hexagonal Fe2P in P-62m, hexagonal by DFT-r2SCAN => largest atomic moment 2.46 μB, magnetisation 1.11 T, size of the spin polarisation at Fermi level 63 % [experiment: ordered moment = 1.7 μB (single crystal, for Fe, 77 K, polarized neutron diffraction at liquid-nitrogen temperature), saturation moment per atom = 0.9567 μB (hexagonal Fe2P type, magnetisation)]
orthorhombic Be2GaAsTe2 in Imm2, orthorhombic by r2SCAN+rVV10 => net moment 0.00 μB per atom
trigonal Pb2Cd(BO3)2 in P-3, trigonal by vdW-DF3-opt2 => computed band gap 3.09 eV
rhombohedral LaInO2 in R-3m, rhombohedral by DFT-r2SCAN => computed band gap 1.67 eV
Si: the Si(001) surface with 6 F added, structure 2e3b1e by DFT-r2SCAN => energy from the start -0.56 eV
RaAc2Pd2Pt in Cmcm, (010) surface by r2SCAN+rVV10 => surface energy 0.33 J/m²
hexagonal ThIr2Al3 in P6/mmm, hexagonal by DFT-r2SCAN => net moment 0.00 μB per atom
antifluorite K2O by DFT-r2SCAN => shear modulus 15 GPa, Young's modulus 39 GPa